Computed values

compound  symmetry  case  theory  remark  volume per atom [Å³/atom]  experiment
RuHfSr$_2$O$_6$  P4/mmm, no. 123  under 10 GPa  r2SCAN  -  12.4  -
Pt2Mo-type VNi2  Immm  -3% uniaxial strain along [010]  MEAM (force field)  doubtful: it relaxed to a cell whose proportions differ from the given one's by over 8%  12.0  unstrained VNi2 (Immm): volume 11.57 Å³/atom (diffraction)
InF$_3$  Pm-3m, no. 221  -1.2% isotropic strain within the (001) plane  PBEsol  -  17.3  unstrained InF3 (R-3c): volume 15.19 Å³/atom (diffraction)
Sn$_3$SiGe$_4$  P-43m, no. 215  -  PBE  -  27.7  -
FeLiAs$_2$O$_7$  C2, no. 5  -  vdW-DF-C09  -  11.8  -
ZnSiN$_2$  P-6m2, no. 187  under 1.5 GPa  LDA  -  11.1  -
FeNiSi2O6  R-3  +1% biaxial strain in the (0001) plane  MACE-MPA-0 (machine-learned potential)  -  11.2  -
Al$_4$Ga$_4$NP$_7$  Cm, no. 8  -  LDA  -  18.6  -
WO3  Pm-3m  -2% uniaxial strain along [001]  PBEsol  -  13.6  unstrained WO3 (P21/c): volume 13.22 Å³/atom (diffraction)
AuNa$_5$O$_2$S  P4/mmm, no. 123  -2.4% isotropic strain within the (001) plane  PET-OMAD-S (machine-learned potential)  -  18.7  -
MnCrO$_4$  Cmmm, no. 65  -1.5% uniaxial strain parallel to [100]  PET-OMat-S (machine-learned potential)  -  9.7  unstrained MnCrO4 (Cmcm): volume 12.84 Å³/atom (298 K, diffraction)
ReSSe  P-6m2, no. 187  -  rev-vdW-DF2  -  18.9  -
Al$_2$NiTi  Pmc2$_1$, no. 26  +2% isotropic strain within the (100) plane  PBE  -  14.9  -
Ti$_3$ZrSr$_4$O$_{12}$  Pmmm, no. 47  -  PBEsol  -  12.4  -
NbTaAs$_2$  Imm2, no. 44  -  r2SCAN  -  17.5  -
La2O2Se  P-3m1  -1% biaxial strain in the (0001) plane  PET-OMat-S (machine-learned potential)  -  20.7  unstrained La2O2Se (P-3m1): volume 20.44 Å³/atom (diffraction)
NbZrPb$_2$O$_6$  P4/mmm, no. 123  -  PET-OMAD-S (machine-learned potential)  -  13.7  -
MoReO$_6$  P4/mmm, no. 123  -2% isotropic strain within the (001) plane  PBEsol  -  13.0  -
Ga5As3Sb2  R3m  +2.4% biaxial strain in the (11-20) plane  r2SCAN  -  26.1  -
SnTiSr$_2$O$_6$  P4/mcc, no. 124  -  rigid-ion Morse (force field)  -  12.8  -
BeCd$_3$S$_2$Se$_2$  Cmm2, no. 35  -  MACE-MPA-0+D3(BJ) (machine-learned potential)  -  23.4  -
In$_3$Sb$_2$As  I-4m2, no. 119  -  LDA  -  31.9  -
Zn6WTeN8  Pm  -  SevenNet-l3i5 (machine-learned potential)  -  12.8  -
WVO$_5$  I4mm, no. 107  -  PBE  -  16.7  -